[PW6B95-D3(BJ)//ωB97X-D3(BJ)] formation of RhH(NH2)Cl(PF3) from RhCl(PF3) and NH3 by gas-phase oxidative addition (remark: the same calculation in ωB97M-V missed its lab check on activation energies): TS enthalpy relative to isolated reactants (triplet surface, T = 298 K) = 99.8 kJ/mol
[PBEsol ΔSCF on r2SCAN+rVV10 geometries] bare W(110), Zr atom (in C8H23N4Zr; bonded to H and 4 N, and to 2 W of the surface) of reacted Zr(NMe2)4 (split into C8H23N4Zr (on W) and H (on W)), coverage 0.88 per nm² (remark: not checked against measurements; other products may be lower; less sure for a transition metal in a compound): core-level Zr 3d5/2 binding-energy shift (relative to Zr bonded to 4 N in gaseous Zr(NMe2)4, after adding the adsorbate-free surface's work function) = -0.12 eV
[dielectric-dependent range-separated hybrid r2SCAN] chromium adatom on a free-standing trigonal-prismatic (2H) WSe2 monolayer: maximum stable defect charge q_max = 1 e, lowest stable charge state = 0.00 e
[CCSD(T)//ωB97X-D3(BJ)] reaction RuI(CO)(g) + e⁻ → Ru(CO)(g) + I⁻(g) (remark: not checked against measurements; a ground state's spin is unsure): 0 K thermochemical limit for the reaction = -0.43 eV
[RPBE ΔSCF on r2SCAN+rVV10 geometries] Mo(110), with half a layer of O in threefold hollows (2×1), C atom (bonded to 2 H, O and C) of intact adsorbed BuOH, coverage 0.89 per nm² (remark: not checked against measurements): core-level C 1s binding-energy shift (relative to C bonded to 2 H, O and C in gaseous BuOH, after adding the adsorbate-free surface's work function) = -0.56 eV
[r2SCAN with a full core hole] amorphous In-Zn oxide (In:Zn = 1:1), hydroxyl's O at interstitial H (charge +1) (remark: such values missed their lab check; a learned potential made the glass; some sites aren't minima in HSE06; most sites include a lasting rearrangement of the glass): O K-edge absorption onset shift relative to the same atom without the defect, maximum over 15 sites = 2.18 eV, SD (1σ) of the shift in O K-edge XANES onset energy over 15 sites = 0.35 eV, O K-edge onset shift relative to the same atom without the defect, averaged over the 5 sites bonded to 2 In and 1 Zn = 1.74 eV, shift of the onset of the O K-edge absorption (relative to the same atom without the defect, mean over the 4 sites where it's bonded to 3 In) = 1.73 eV, O K-edge onset shift relative to the same atom without the defect, averaged over the 3 sites bonded to 1 In and 2 Zn = 1.87 eV, shift of the onset of the O K-edge absorption (relative to the same atom without the defect, mean over the 3 sites where it's bonded to 3 Zn) = 1.71 eV
[r2SCAN+rVV10] HfCp(NMe2)3 adsorbed on fluorinated monoclinic HfO2(001), with 7.6 bridging F per nm², non-dissociative adsorption, θ = 0.95 nm⁻² (remark: one of several forms of this termination; the surface is metastable, as it has a lower form): adsorbate charge state from Bader charge analysis (net charge, electron gain negative) = 0.27 e, adsorption-induced vacuum level shift = -1.11 eV
[ωB97M-V//ωB97X-D3(BJ)] gaseous MoO2Cl(OtBu), name: (tert-butoxo)chlorodioxomolybdenum: Mo 4d weight in the excess-electron MO of the relaxed anion = 61 %, O 2p weight in the excess-electron MO of the relaxed anion = 22 %, Cl 3p weight in the excess-electron MO of the relaxed anion = 8 %, portion of the geometry-optimised anion's extra-electron orbital falling outside the shells occupied in the free atoms = 5 %, r_rms (added-electron orbital, anion at its optimized geometry) = 1.6 Å
[optB88-vdW//rev-vdW-DF2] the reaction cyclo[C(CH2CH3)(O)CHCCHCH]* → cyclo[C(CH2CH3)(O)CCCHCH]* + H* on Rh(211) (remark: not checked against measurements): reaction energy at infinite separation of the adsorbed species = -0.14 eV
[HSE06 on r2SCAN geometries] CdTe (space group No. 216), coherent twin interface on the (111) plane, rotation twin, 2% biaxial tensile strain in the plane: change in electron potential energy across the fault in the direction of the cation face = 0.017 eV
[r2SCAN] orthorhombic ZrRuP, after r2SCAN structural relaxation, unit cell with b < a < c: average carrier speed at the Fermi level = 3.07 ×10⁵ m/s
[PBE0-D3(BJ)//ωB97X-D3(BJ)] vapor-phase elimination of atomic O from Hf(O)H2 to give HfH2 (remark: not checked against measurements): BDE(0 K) = 7.78 eV
[a collision-limit estimate on ωB97M-V//PBE0-D3(BJ)] gas-phase reaction AuMe(SMe2) → AuMe + Me2S (remark: not checked against measurements): upper bound on log10(k∞/s⁻¹) at 200 °C = 2.6, upper bound on log10(k∞/s⁻¹) at 300 °C = 5.1, upper bound on log10(k∞/s⁻¹) at 400 °C = 6.9
[HSE06 ΔSCF on r2SCAN geometries] a-InGaZnO4 at a low density of 5.53 g/cm³, O atom (of a hydroxyl; neighbours Zn at 1.93 Å (which has 4 O), Zn at 1.98 Å (5 O); H at 0.973 Å; 0.97 Å from the defect) at interstitial H (charge -1; as a hydroxyl; nearest metals Zn at 2.4 Å, Zn at 2.6 Å, In at 2.8 Å, Zn at 3.2 Å and In at 3.3 Å) (remark: a learned potential made the glass; metals trap two of the electrons, and in HSE06 such forms are almost never as stable as charge +1; without the cell's charged background, about 0.2 eV higher per unit of positive charge): O 1s core-level shift (CLS) from the mean O binding energy in the pristine film = 0.59 eV
[r2SCAN-D4/SMD//B3LYP-D4] aqueous reaction between the OH⁻ anion and Si(OH)2F-CH2SiH3 (a cluster analogue of SiC or SiCO) that breaks the Si–C linkage, 1 M etchant, 3 more waters treated explicitly, associative channel (remark: this method missed its lab check): ΔG(separated reactants → reactant complex) at 25 °C = -25.0 kJ/mol, first transition-state Gibbs energy referenced to infinitely separated reactants (silicon–oxygen bond formation and 2 hydrogen transfers, 25 °C) = 30.2 kJ/mol, G(adduct intermediate) − G(separated reactants) at 25 °C = 1.0 kJ/mol, Gibbs free energy of TS2 (Si–C bond cleavage with H transfer) relative to the separated reactants at 25 °C = 89.1 kJ/mol, free energy of the product complex with respect to the isolated reactants at 25 °C = -101.9 kJ/mol
[rev-vdW-DF2] Nb3I8 (space group No. 166) (remark: open d shells are described poorly without a U): V/N = 32.1 Å³/atom [lab value: volume = 31.62 Å³/atom (diffraction)]
[r2SCAN with semicore states] amorphous indium gallium oxide with an atomic In:Ga ratio of 1:1, In atom (bonded to 6 O at 2.08 to 2.35 Å), pristine structure from quench run 4 (remark: such values missed their lab check, which had only other elements; a learned potential made the glass; the sign means little, as η is near 1): ¹¹⁵In nuclear quadrupole coupling constant (C_Q) = 181 MHz
[harmonic transition-state theory on r2SCAN+rVV10//rev-vdW-DF2] loss of one H atom from adsorbed CH3CH2CH3 to the Ru(10-15) surface, leaving CH3CH2CH2* and H* (remark: the same calculation in rev-vdW-DF2 missed its lab check on barriers): log10(kf/s⁻¹) at 200 °C = 8.5, log10(kf/s⁻¹) at 300 °C = 9.2, log10(kf/s⁻¹) at 400 °C = 9.6, log10(k_rev/s⁻¹) at 300 °C, per site at unit coverages = 4.7, reactive sticking coefficient at 300 °C (log10) = 0.0
[harmonic transition-state theory on optB88-vdW//rev-vdW-DF2] (CH3)2NNH2(a) → N(CH3)2(a) + NH2(a) on fluorine-precovered iridium (111) at 11.6 F nm⁻², 1.03 nm² of surface per periodic cell (remark: the same calculation in rev-vdW-DF2 missed its lab check on clean surfaces' barriers; any barrier to entering the layer is left out; may be too fast, as any rise to the separated fragments isn't counted): log10 of the reactive sticking coefficient at 300 °C, neglecting site blocking by the layer = 0.0
[PBEsol] wurtzite AlN with Ti on 2.08% of the cation sites and C on 2.08% of the anion sites, fully relaxed, single Al47TiCN47 SQS (remark: the same calculation in r2SCAN+rVV10 missed its lab check): high-frequency relative permittivity ε∞ perpendicular to c = 4.66, ε∞,∥ = 4.98
[r2SCAN] monolayer SnS in the SnS-type structure, uniform polarization reversal at fixed lattice (remark: not checked against measurements): E_barrier (polarization switching) = 163.43 meV per 4-atom cell
[ωB97X-D3(BJ)] gaseous ZrOI⁻, singlet, anion of: iodooxozirconium: Hirshfeld charge on Zr = -0.09 e, Hirshfeld charge on O = -0.54 e, Hirshfeld charge on I = -0.37 e
[PBEsol] rutile TiO2 with 1 Ti replaced by Ca and 2 interstitial hydrogen in a supercell of 8 formula units, most stable of the configurations tested, unstressed, monoclinic Cm, axes as in ideal rutile with a ≤ b (remark: the same calculation in PBEsol on the r2SCAN+rVV10 structure missed its lab check): optical relative permittivity parallel to a = 5.97, ε^∞_bb = 6.31, ε∞ along c = 6.54
[BEEF-vdW + harmonic transition-state theory on rescaled rev-vdW-DF2 geometries and vibrations] inward diffusion of C at the Si-terminated Mo3Si(110) surface, 1.5 C atoms/nm², from its most stable site up to 2.15 Å deep to that 2.15 to 4.3 Å deep (remark: not checked against measurements): log₁₀ rate constant (s⁻¹) at 200 °C = -4.8, log₁₀ rate constant (s⁻¹) at 300 °C = -1.7, log₁₀ rate constant (s⁻¹) at 400 °C = 0.5
[r2SCAN-D4//ωB97X-D3(BJ)] reaction WO2I2(g) + e⁻ → WOI2(g) + O⁻(g) (remark: not checked against measurements): 0 K thermochemical limit for the reaction = 5.76 eV
[r2SCAN+rVV10] β-Si3N4(0001) surface with 6.0 NH2 and 6.0 NH groups per nm², surface Si atom (bonded to 3 N, and to F of the adsorbate; 1.4 Å below the adsorbate-free surface's top heavy atom) beside reacted XeF2 (split into Xe (with no bond to the surface), F (with no bond to the surface) and F (on Si)), surface coverage 0.67 nm⁻² (remark: other products may be lower): minimum Si–N bond length = 1.71 Å, maximum Si–N bond length = 1.75 Å, bond length between surface Si and adsorbate F = 1.64 Å
[r2SCAN ΔSCF on HSE06 geometries] SiO2/Si0.75Ge0.25(110) stack with the Si0.75Ge0.25 coherently strained to silicon, O atom (bonded to 1 H at 0.99 Å and 2 Si at 1.74 to 1.88 Å; bonded to the added H; 1.1 Å into the amorphous SiO2 from the interface) at interstitial H (charge +1; 1.3 Å into the amorphous SiO2 from the interface) in a stack (remark: atoms' shifts narrowly missed their lab check; one small model of the interface): O 1s BE shift vs. the same atom without the defect = 3.04 eV
[HSE06] (OH)_Se in free-standing monolayer InSe (remark: such sites, shapes and spins missed their lab check): total spin magnetization for charge state +1 = 0.0 Bohr magnetons, total spin magnetization for charge state 0 = 1 Bohr magnetons, total spin magnetization for charge state -1 = 0.0 Bohr magnetons
[r2SCAN+rVV10] layered hexagonal GaN doped with 8.33 cat% B, held flat, in-plane cell vectors of the wurtzite phase's (0001) plane scaled by +3% biaxial strain, one special quasi-random Ga44B4N48 cell: effective coordination number around Ga = 3.5, average bond distance of Ga to its bonded neighbors = 1.920 Å, effective coordination number around B = 3.0, average bond distance of B to its bonded neighbors = 1.513 Å, effective coordination number around N = 2.8, average bond distance of N to its bonded neighbors = 1.815 Å
[r2SCAN] amorphous mixed oxide of indium, gallium and zinc in the atomic proportions 2:1:2, O atom (bonded to 2 In, 1 Ga and 1 Zn; 2.96 Å from the defect) at interstitial H (charge -1; as a hydroxyl; nearest metals Ga at 2.3 Å, In at 2.4 Å, Zn at 2.7 Å, In at 2.7 Å and Zn at 2.8 Å) (remark: not checked against measurements; a learned potential made the glass; it may ionize in a larger cell; metals trap two of the electrons, and in HSE06 such forms are almost never as stable as charge +1; without the cell's charged background, about 0.2 eV higher per unit of positive charge; with the core hole its sign may differ): initial-state O 1s core-level binding energy shift relative to the O average in the defect-free film = -0.05 eV, initial-state O 1s core-level binding energy shift relative to the same atom in the defect-free structure = 0.20 eV
[HSE06 + Boltzmann transport with a constant mean free path] W2CoB2 (space group No. 71), crystal structure from r²SCAN, cell edges a, b, c in order of increasing length (remark: the same calculation in r2SCAN missed its lab check; the mean Hall coefficient's sign depends on the scattering that is assumed): 295 K ordinary Hall coeff. (low field, B along a, − for electrons, + for holes) = 0.374 ×10⁻¹⁰ m³/C, ordinary RH at 295 K (H ∥ b, low-field limit, negative if electron-like) = -0.594 ×10⁻¹⁰ m³/C, weak-field ordinary Hall constant at 295 K for a c-axis field (positive if hole-like) = 1.79 ×10⁻¹⁰ m³/C, ordinary RH at 295 K (low-field limit, directional average, negative if electron-like) = 0.522 ×10⁻¹⁰ m³/C
[TASK on r2SCAN geometries] In2O3 (Ia-3) with Nb on 6.25% of the In sites (1.9×10²¹ cm⁻³), periodic array of neutral dopants, site beside 6 O, at the undoped r2SCAN lattice, site symmetry 2, no spin-orbit coupling (remark: not checked against measurements; another form is close in energy, and other methods may prefer it): doping-induced valence band edge shift (aligned at the host cores) = -0.123 eV, fraction of spectral weight preserved at the valence band edge = 87 %, Nb character of the VBM = 0.2 %, spin splitting at the top of the valence band (E_minority − E_majority) = 0.009 eV, shift of the conduction band minimum on doping, referenced to the host atomic cores = 0.029 eV, retained spectral weight at the conduction band minimum (CBM) = 96 %